Computed values

WSSe, 2D sheet, -2% biaxial strain in its plane
functional: PET-OMat-S (machine-learned potential)
remark: without LO-TO splitting
top optical phonon: 416 cm-1

Sc2PCl2Br [P2/m]
functional: HSE06
calculated band gap: 2.12 eV

NiAgCu4Al2 [R3m], +1.6% uniaxial strain along [11-20]
functional: EAM (force field)
energy relative to the unstrained cell: -0.170 meV/atom
uniaxial stress, positive in tension: 0.009 GPa

KLaZrTiO6 [I-4], +1.5% biaxial strain in the (001) plane
functional: PET-MAD-S 1.6 (machine-learned potential)
energy relative to the unstrained cell: 5.206 meV/atom
mean in-plane stress, positive in tension: 4.259 GPa

t-LaNbO4, -3% biaxial strain in the (001) plane
functional: PBEsol
calculated smallest direct gap: 4.390 eV
lab value: unstrained LaNbO4 (monoclinic fergusonite, C2/c): band gap 4.35 eV (powder, UV-vis diffuse reflectance)

SnGeO2 [P4/nmm], -3% biaxial strain in the (001) plane
functional: r²SCAN+rVV10
calculated band gap: 0.37 eV

TiSi [Cmmm]
functional: LDA
volume: 13.8 Å³/atom

SrAlSn [P-6m2]
functional: PBEsol
energy of formation: -0.44 eV/atom

Ni7Al2Ge2 [P-6m2], -2.25% biaxial strain in the (0001) plane
functional: MACE-MPA-0 (machine-learned potential)
energy relative to the unstrained cell: 16.09 meV/atom
mean in-plane stress, positive in tension: -9.542 GPa

La2CoSnO6 [Fm-3m]
functional: PBE
volume: 13.1 Å³/atom

WMoS2Te2 [P-6m2], -1% uniaxial strain along [0001]
functional: PBE+D3(BJ)
volume: 20.2 Å³/atom

WMoO6 [Pmm2], +2.4% biaxial strain in the (001) plane
functional: MS2
calculated band gap: 0.25 eV

Cd2AsI, 2D sheet, on the lattice of Cd2AsBr
functional: rSCAN
ionization energy: 4.30 eV

AuBr [P4_2/ncm], -2.25% uniaxial strain along [100]
functional: r²SCAN+rVV10
mean electron mass: 0.69 m_e

CsRbGe2Cl6 [Pm]
functional: LDA
remark: doubtful
hole mass (harmonic mean over directions): 2.010 m_e

Ni4Cu5Sn3 [P3m1]
functional: PET-OMat-S (machine-learned potential)
energy of formation: -0.08 eV/atom

SnSi7 [Amm2], at 1.5 GPa
functional: LDA
volume: 20.7 Å³/atom

TiNi2Al [Fm-3m]
functional: WC
density of states within about 0.2 eV of the Fermi level: 0.853 states/eV per atom
mean Fermi velocity: 3.090 10⁵ m/s

CuMnO2 [C2/m], -1.5% uniaxial strain along [010]
functional: PBE
remark: doubtful
density of states within about 0.2 eV of the Fermi level: 0.081 states/eV per atom
spin polarisation near the Fermi level: 10.57 %

rutile-type ZnF2, -3% uniaxial strain along [001]
functional: PBE+D3
energy relative to the unstrained cell: 4.208 meV/atom
uniaxial stress, positive in tension: -3.578 GPa

CoPt2Si6 [P-3m1]
functional: PET-OMat-S (machine-learned potential)
elastic constant C44: 22.65 GPa
Poisson's ratio (Hill average): 0.397
longitudinal speed of sound in a polycrystal: 5.073 km/s
transverse speed of sound in a polycrystal: 2.094 km/s
elastic Debye temperature: 285.5 K

In4PAs3 [Pm]
functional: PBEsol
remark: doubtful
shear modulus (Hill average): 25.38 GPa
Young's modulus (Hill average): 66.43 GPa
Poisson's ratio (Hill average): 0.309
Vickers hardness (empirical estimate): 3.832 GPa
longitudinal speed of sound in a polycrystal: 4.124 km/s
transverse speed of sound in a polycrystal: 2.169 km/s

Pb2ZrSnO6 [Amm2]
functional: PBEsol
volume: 14.1 Å³/atom

InGa2Al3P6 [Pm]
functional: PBEsol
mean electron mass: 0.34 m_e